When Sc2Ti2O5S2 [I4/mmm] is calculated with r²SCAN shifted to the HSE06 gap, the refractive index n (λ → ∞) is 2.56, the high-frequency dielectric constant ε∞ is 6.57, the refractive index at 589 nm is 2.74, the long-wavelength birefringence is 0.007, the birefringence at a wavelength of 589 nm is 0.025 and the direct-transition absorption onset at α = 1 × 10⁴ cm⁻¹ is 2.74 eV.
When La3RhNTe [P21/m] is calculated with r²SCAN+rVV10, the intraband plasma frequency is 2.15 eV, the root-mean-square Fermi velocity is 3.24 ×10⁵ m/s, the product of resistivity and mean free path is 37.5 ×10⁻¹⁶ Ω m², the minimum plasma energy ħω_p is 1.32 eV, the largest principal plasma frequency is 2.66 eV and the electrical resistivity times electron mean free path (ρ·λ) for transport along the best axis is 26.1 ×10⁻¹⁶ Ω m².
We ran DFT (r2SCAN) on Sc5Ru4Sn [P4/mmm] and found that its mean atomic volume is 17.5 A^3/atom.
We ran r²SCAN+U on FeSb3(PO4)6 [R3] and found that its ab-plane effective electron mass is 17 m0 and its electron mass parallel to the c-axis is 21 m0.
When Mg3CdS4 [P-43m] is calculated with DFT (r2SCAN), the VB1–VB2 splitting is 0.00 eV.
When La6CoCl10 [P-1] is calculated with r²SCAN+rVV10, the electron effective mass for density of states calculations is 10 m0, the effective density of states at the conduction band edge at 300 K is 8.2e+20 cm^-3, the ΔE to next CB (same spin) is 0.01 eV, the mh* is 16 m0, the hole DOS effective mass is 6.6 m0 and the NV (300 K) is 4.2e+20 cm^-3.
We ran r²SCAN+rVV10 on (NF4)(BF4) [Pbcm] and found that its B/G ratio is 2.22, its longitudinal wave velocity is 3.56 km/s, its vt is 1.89 km/s, its average sound velocity is 2.11 km/s, its Debye characteristic temperature is 277 K and its glass limit of κ_lat is 0.80 W/(m K).
When Tl7SbH12 [Pm] is calculated with DFT (r2SCAN), the Fermi-level density of states g(EF) in the presence of SOC is 0.18 per eV per atom.
We ran DFT (r2SCAN) on Na3Mg2F7 [I4/mmm] and found that its VB1–VB2 splitting is 0.00 eV.
We ran hybrid DFT (HSE06) on Na2YPuO6 [R3] and found that its calculated Eg (direct) is 3.34 eV.
When Ca2PdCuSb2 [P-6m2] is calculated with DFT (r2SCAN), the Cu–Sb nearest-neighbor distance is 2.57 angstrom, the Pd–Sb nearest-neighbor distance is 2.57 angstrom and the Ca–Pd nearest-neighbor distance is 3.33 angstrom.
When KCrVCl6 [P-31c] is calculated with r²SCAN+U+rVV10, the ab-plane effective electron mass is 24 m0 and the electron mass parallel to the c-axis is 41 m0.
When BaPt5Si12 [C2/m] is calculated with DFT (r2SCAN), the formation energy per atom is -0.51 eV/atom.
We ran DFT (r2SCAN) on Zr2TaRh3 [Immm] and found that its reflectance trough wavelength is 410 nm and its R at the reflectance dip is 47 %.
We ran r²SCAN+U+rVV10 on MoO(PO4) [P4/n] and found that its magnetic moment per atom is 0.14 μB per atom.
We ran r²SCAN+rVV10 on CaNd2Po4 [P2/m] and found that its Ca–Po nearest-neighbor distance is 3.18 angstrom and its Nd–Po nearest-neighbor distance is 3.18 angstrom.
When ScCuAg [P4/nmm] is calculated with DFT (r2SCAN), the ε′(633 nm) is 5.6 and the imaginary relative permittivity (2nk) at 633 nm is 18.
When Mg2AuInS4 [I-42m] is calculated with DFT (r2SCAN), the formation energy per atom is -1.02 eV/atom.
When scheelite HfGeO4 is calculated with hybrid DFT (HSE06), the calculated VBM–CBM gap is 6.21 eV.
We ran DFT (r2SCAN) on CrB-type HfPt and found that its lightness in the CIE L*a*b* color space is 76, its redness (a*) is 2, its yellowness (b*) is 5 and its C* is 6.
When Ca4IrBi [C2/c] is calculated with DFT (r2SCAN), the formation energy per atom is -0.62 eV/atom.
When AcRhPbO [P4/nmm] is calculated with hybrid DFT (HSE06), the calculated band gap with SOC is 0.00 eV.
We ran r²SCAN+rVV10 on RbLiBr2 [Cmcm] and found that its VB1–VB2 splitting is 0.11 eV.
When CaMnO3 [P6322] is calculated with r²SCAN+U, the formation energy per atom is -2.53 eV/atom. Experiment gives CaMnO3 (Pnma) a formation enthalpy of -1238 kJ/mol (powder).
We ran r²SCAN + spin-orbit coupling on YAg(CO3)2 [C2/c] and found that its spin splitting ΔEVB is 0.00 meV, its coefficient α of the SOC-induced valence-band spin splitting is 0.00 eV Å, its spin splitting of the conduction band is 0.00 meV and its coefficient α of the linear-in-k spin splitting in the conduction band is 0.00 eV Å.
We ran DFT (r2SCAN) on Ca2LaZn4Si4 [Immm] and found that its Ca-site Vzz is 0.41 ×10²¹ V/m², its ηQ(Ca) is 0.67, its Ca NQCC (absolute value) is 0.403 MHz, its highest Ca NQR frequency is 0.082 MHz, its La-site Vzz is -2.81 ×10²¹ V/m² and its ηQ(La) is 0.80.
We ran r²SCAN+rVV10 on C6H13ClN2 [Cmc21] and found that its stiffness coefficient c44 is 11.6 GPa, its stiffness coefficient c55 is 5.3 GPa and its stiffness coefficient c66 is 5.9 GPa.
We ran DFT (r2SCAN) on Ag4ZnSn [P4/mmm] and found that its spectral width of the indefinite-permittivity range is 0.00 eV and its average interband ε₂ between 800 and 2500 nm is 36.
When Mg2Pt3Cu [Cmmm] is calculated with DFT (r2SCAN), the electron occupation of the 5d subshell per platinum atom is 9.3, the DOS-weighted average of E − EF over occupied Pt 5d states is -3.09 eV, the electron occupation of the 3d subshell per copper atom is 9.8 and the DOS-weighted average of E − EF over occupied Cu 3d states is -2.42 eV.
We ran r²SCAN+rVV10 on BiCu3O2(SeO3)2Cl [Pmmn] and found that its in-plane me* is 1.9 m0, its electron effective mass for density of states calculations is 1.2 m0, its effective density of states at the conduction band edge at 300 K is 3.4e+19 cm^-3, its ΔE to next CB (same spin) is 0.02 eV, its energy offset to the CBM of the other spin channel is 2.05 eV and its mh* is 2.3 m0.
When Ba3SrAg4 [Pmm2] is calculated with DFT (r2SCAN), the electron occupation of the 5p subshell per barium atom is 6.0, the DOS-weighted average of E − EF over occupied Ba 5p states is -14.44 eV, the electron occupation of the 4d subshell per silver atom is 9.9 and the DOS-weighted average of E − EF over occupied Ag 4d states is -4.98 eV.
When Tl4SBrF [P21/m] is calculated with r²SCAN+rVV10, the mean Bader charge on thallium atoms is 0.62 e, the mean Bader charge on sulfur atoms is -1.00 e, the mean Bader charge on bromine atoms is -0.68 e and the mean Bader charge on fluorine atoms is -0.79 e.